* Li3Hg (I4/mmm, tetragonal): r2SCAN meta-GGA volume 17.3 Å³ per atom; vs experiment: Li3Hg (Fm-3m): volume 17.65 Å³/atom (diffraction)
* KCuO2 (Cmcm, orthorhombic): r2SCAN+rVV10 volume 16.8 Å³ per atom; vs experiment: volume 17.33 Å³/atom (diffraction)
* U3As4 (R-3m, rhombohedral): DFT (PBE) volume 26.3 Å³ per atom
* SrLa3Co3C3 (Pmmm, orthorhombic): r2SCAN meta-GGA volume 21.3 Å³ per atom
* IrVO4 (P21212), no spin: r2SCAN+rVV10 volume 9.8 Å³ per atom
* FeNiSi2 (R3, rhombohedral): r2SCAN meta-GGA volume 10.8 Å³ per atom
* Lu2TiO5 (C2/m): r2SCAN meta-GGA volume 12.3 Å³ per atom
* SbAsTe4 (P2_1, monoclinic): r2SCAN+rVV10 volume 32.2 Å³ per atom
* Sc4Ti2GeSi3 (Amm2, orthorhombic): DFT (PBE) volume 18.3 Å³ per atom
* LuNpF6 (Pmn21): r2SCAN meta-GGA volume 13.0 Å³ per atom
* RbSrF3 (R3c, rhombohedral): r2SCAN meta-GGA volume 20.4 Å³ per atom
* KPbLuF6 (Amm2, orthorhombic): DFT (PBE) volume 15.2 Å³ per atom